First-principles data

DFT-r2SCAN predicts that cubic InTi3 (space group Pm-3n, no. 223) has an electron-phonon coupling constant λ of 0.593 and an electrons' mean free path at 300 K of 2.071 nm.
DFT-PBEsol gives rhombohedral NiPrO3 (space group R-3c, no. 167) a volume of 10.6 Å³ per atom. In experiments on NiPrO3 (Pnma), the volume is 11.11 Å³/atom (diffraction).
GAM predicts that monoclinic SnIrTe (space group P21/c, no. 14) (biaxially strained by -1.5% in the (001) plane) (remark: doubtful: the gap is so narrow that the bands may be crossed or inverted) has a calculated band gap of 0.05 eV.
SevenNet-0+D3(BJ) (machine-learned potential) predicts that Zn6Se2Te3S (space group P1) has a formation energy of -0.54 eV per atom.
r2SCAN0 predicts that tetragonal LaTeF (space group P4/nmm, no. 129) has a calculated band gap of 2.29 eV.
PET-OMat-S (machine-learned potential) gives monoclinic Cu2B2Te3S (space group C2, no. 5) a formation energy of 0.05 eV per atom.
WC gives cubic InAl3Se4 (space group Pm-3m, no. 221) (+0.8% uniaxial strain parallel to [110]) a calculated band gap of 0.00 eV.
MACE-MPA-0 (machine-learned potential) predicts that orthorhombic Sc2SiO5 (space group Cmc21, no. 36) (remark: without LO-TO splitting) has a highest zone-center phonon of 994 cm⁻¹.
TM gives trigonal Sn3TiC4 (space group P3m1, no. 156) (remark: doubtful) an electron effective mass of 0.75 electron masses.
PET-OMat-S (machine-learned potential) gives cubic Zr3HfN4 (space group Pm-3m, no. 221) a bulk modulus of 243 GPa.
HSE12s+SOC gives tetragonal NiCuYP2 (space group I-4m2, no. 119) a volume of 14.4 Å³ per atom.
PET-OMAD-S (machine-learned potential) gives LaTlSe2 (space group P63/mmc) (remark: without LO-TO splitting) a highest zone-center phonon of 158 cm⁻¹.